First-principles data

Calculations on a B2AlAsSb2(11-20) slab (space group P3m1) (7.6 Å thin film) with HSE06+D3(BJ) yield a theoretical minimum direct energy gap of 1.329 eV.
Calculations on a PbCdSSe(11-20) slab (space group R3m) (8.2 Å thin film) with vdW-DF-cx yield a theoretical minimum direct energy gap of 1.705 eV.
With LDA, we obtain for a nanosheet of 3R-MoSe2 (2 ML) a theoretical minimum direct energy gap of 1.480 eV. In the lab, bulk MoSe2 (P63/mmc) shows a smallest direct gap of 1.54 eV (spectroscopic ellipsometry).
With LDA, we obtain for the (010) surface of HfZrO4 (space group Pc) (5.0 Å film) a theoretical minimum direct energy gap of 3.583 eV.
With HSE06@PBE, we obtain for Cd2SSe (space group P3m1) a theoretical minimum direct energy gap of 1.611 eV.
Calculations on the (11-20) surface of Al2CS (space group P3m1) (6.9 Å film) with HSE06@PBE yield a theoretical minimum direct energy gap of 2.490 eV.
With RPBE, we obtain for an Al2PAs(11-20) slab (space group R3m) (11.8 Å thin film) a theoretical minimum direct energy gap of 1.534 eV.
With PBE0@PBE, we obtain for a nanosheet of CdCl2 (space group R-3m) (2 ML) a theoretical minimum direct energy gap of 5.814 eV. In experiments on bulk CdCl2 (R-3m), the band gap is 6.4 eV (single crystal, near-normal-incidence reflectance).
Calculations on a MgZnSSe(11-20) slab (space group P3m1) (16.1 Å thin film) with HSE06@PBE yield a theoretical minimum direct energy gap of 3.126 eV.
Calculations on a 9R-ZnS(11-20) slab (space group R3m) (3.8 Å thin film) with LDA yield a theoretical minimum direct energy gap of 3.138 eV. Experiment gives bulk ZnS (β, F-43m) a band gap of 3.6 eV (0 K).
With GGA-PBE, we obtain for Ru2GaP (space group P21) (remark: doubtful: the gap is so narrow that the bands may be crossed or inverted) a theoretical minimum direct energy gap of 0.116 eV.
Calculations on In2TeSe (space group P3m1) with HSE06@PBE yield a theoretical minimum direct energy gap of 0.720 eV.
Calculations on a MgZnO2(10-10) slab (space group R-3m) (5.3 Å thin film) with HSE06@PBE yield a theoretical minimum direct energy gap of 2.842 eV. Measurements on MgZnO2 (alloy, P63mc) find a band gap of 4.5 eV (film).
Calculations on a Cd2ZnSTe2(010) slab (space group Cm) (4.4 Å thin film) with LDA yield a theoretical minimum direct energy gap of 2.007 eV.
With HSE03, we obtain for the (010) surface of AgAlSSe (space group Cc) (12.5 Å film) a theoretical minimum direct energy gap of 2.578 eV.
Calculations on a nanosheet of α-PtO2 (space group P-3m1) (2 ML) with r²SCAN yield a theoretical minimum direct energy gap of 2.376 eV.
With GGA-PBE, we obtain for an Al2NP(11-20) slab (space group P3m1) (5.2 Å thin film) a theoretical minimum direct energy gap of 1.617 eV.
With GGA-PBE, we obtain for a ZrTiO4(001) slab (space group I41/a) (7.8 Å thin film) a theoretical minimum direct energy gap of 3.204 eV. As measured, bulk ZrTiO4 (alloy, Pbcn) has a band gap of 3.65 eV (diffuse reflectance at room temperature).
With BLYP, we obtain for a Pb4S2SeTe(11-20) slab (space group R3m) (6.6 Å thin film) a theoretical minimum direct energy gap of 0.904 eV.
With r²SCAN, we obtain for MgZn3S2Se2 (space group P3m1) a theoretical minimum direct energy gap of 1.993 eV.
With HSE, we obtain for hexagonal InGaO3 (space group P63/mmc) a theoretical minimum direct energy gap of 3.480 eV. As measured, InGaO3 (β-Ga2O3 type, C2/m) has a band gap of 3.3 eV (approximate).
Calculations on a SnSiO4(100) slab (space group Pmn21) (8.9 Å thin film) with LDA yield a theoretical minimum direct energy gap of 0.514 eV.
Calculations on Li2ZrF6 (space group P-31m) with GGA-PBEsol yield a theoretical minimum direct energy gap of 6.899 eV.
With HSE, we obtain for a nanosheet of Bi3SbSeTe5 (space group Cm) (1L) a theoretical minimum direct energy gap of 1.582 eV.